Cd$_{2}$AsI in R-3m, +2% biaxial strain parallel to (10-10) by PBEsol => lattice constant a 4.107 Å, lattice constant c 21.43 Å, density 6.666 g/cm³, mean distance to the nearest neighbour 2.850 Å, shortest distance from I to its first shell of neighbours 3.161 Å, longest distance from I to its first shell of neighbours 3.296 Å
PdNi2 in P63/mmc by PBE => magnetic moment 0.57 μB/atom
ReMo$_{2}$NbS$_{8}$ in P-6m2 by PBE+D3(BJ) => lattice constant a 3.201 Å, lattice constant c 23.71 Å, density 5.742 g/cm³, mean distance to the nearest neighbour 2.412 Å
γ-GaSe, +2% biaxial strain parallel to (0001) by PBE0@PBE (remark: doubtful: the step to a band edge, which was taken from another method's bands, may not hold here) => calculated smallest direct gap 1.205 eV [expt.: unstrained GaSe (R3m): band gap 2.0 eV]
B2 RuSi, (110) in-plane biaxial strain of +3%, no out-of-plane cell relaxation by r²SCAN => density of states within about 0.2 eV of the Fermi level 0.122 states/eV per atom, energy relative to the unstrained cell 39.53 meV/atom, mean in-plane stress, positive in tension 15.96 GPa
fcc Pd by r²SCAN => density 11.79 g/cm³, mean distance to the nearest neighbour 2.767 Å, lattice constant a 3.914 Å, mean distance from the Pd site to its 12 nearest neighbours 2.767 Å [expt.: density 12.02 g/cm³ (wrought metal), a = 3.89 Å (cubic)]
Nb$_{3}$Hf$_{3}$C$_{4}$ in P3m1 by r2SCAN+rVV10 => density of states within about 0.2 eV of the Fermi level 0.590 states/eV per atom
Ni$_{2}$CoRu in C2/m by SevenNet-l3i5 (machine-learned potential) => lowest optical phonon at the zone centre (negative if imaginary) 102.9 cm⁻¹
Cu$_{2}$NbTi in Pmm2 by RPBE => density of states within about 0.2 eV of the Fermi level 0.757 states/eV per atom, mean Fermi velocity 3.668 10⁵ m/s
Mo$_{3}$NbS$_{7}$Se in Pm, +1.5% biaxial strain parallel to (001) by GFN1-xTB (tight binding) (remark: doubtful: it relaxed to a cell whose proportions differ from the given one's by over 8%) => density of states within about 0.4 eV of the Fermi level 0.429 states/eV per atom, energy relative to the unstrained cell 4.358 meV/atom, mean in-plane stress, positive in tension 2.389 GPa
demicheleite-(Br) (BiSBr) by PBE+D3(BJ) => lattice constant a 8.153 Å, lattice constant b 4.054 Å, lattice constant c 9.729 Å, density 6.628 g/cm³, mean distance to the nearest neighbour 2.769 Å [expt.: a = 8.02, b = 4.01, c = 9.7 Å (diffraction, on the paper's own axes), density 6.83 g/cm³ (298 K, X-ray)]
Ga$_{3}$In$_{2}$ScN$_{6}$ in P31m by PBEsol => electron effective mass 0.19 m_e